* CuPt-ordered Ga2PAs (space group R3m), +2% biaxial strain in the (0001) plane: AM05 lowest optical phonon at the zone centre (negative if imaginary) 71.53 cm⁻¹
* Sr2TiZrO6 (space group P4/mmm): DFT (PBEsol) volume 13.0 Å³ per atom
* Pb2ZrHfO6 (space group Pmm2), -2% biaxial strain in the (001) plane: r2SCAN meta-GGA electron effective mass 0.33 electron masses
* KNbO2S (space group P4mm), +1.5% biaxial strain in the (001) plane: DFT (PBE) lowest optical phonon at the zone centre (negative if imaginary) -104.6 cm⁻¹, mean electronic relative permittivity 4.793, long-wavelength refractive index (mean over directions) 2.189
* ZrNiSn (zirconium nickel tin) (space group F-43m), on the lattice of ZrPtSn: HSE06 hybrid DFT calculated smallest direct gap 1.228 eV, largest spin moment on one atom 0.000 μB; vs observed: unstrained ZrNiSn (half-Heusler, F-43m): smallest direct gap 1.0 eV (single crystal, optical reflectivity with Kramers-Kronig analysis)
* HfNiSi2 (space group Pmma), on the lattice of HfPtSi2: DFT (PBE) mean distance to the nearest neighbour 2.505 Å, mean distance from the Ni site to its 6 nearest neighbours 2.531 Å
* Ta3Ni2Al4 (space group C222): SevenNet-l3i5 (machine-learned potential) formation energy -0.16 eV per atom
* Au2BiAsO8 (space group C2), +2% uniaxial strain along [100]: DFT (PBE) calculated band gap 1.06 eV
* Sb2Te3, sheet: DFT (PBEsol) formation energy -0.08 eV per atom
* Fe4Co5Pt (space group Cmmm), +1% uniaxial strain along [001], other dimensions held: DFT (PBEsol) density of states within about 0.2 eV of the Fermi level 0.965 states/eV per atom, spin polarisation near the Fermi level -64.64 %, largest spin moment on one atom 2.589 μB, energy relative to the unstrained cell 1.274 meV/atom, uniaxial stress, positive in tension 3.736 GPa
* cubic strontium stannate (space group Pm-3m): rigid-ion Morse (force field) longitudinal speed of sound in a polycrystal 6.671 km/s, transverse speed of sound in a polycrystal 3.850 km/s, elastic Debye temperature 534.9 K
* BaSrZr2O6 (space group Pmm2): DFT (PBEsol) lattice constant a 4.152 Å, lattice constant b 8.296 Å, lattice constant c 4.171 Å, density 5.818 g/cm³, mean distance to the nearest neighbour 2.206 Å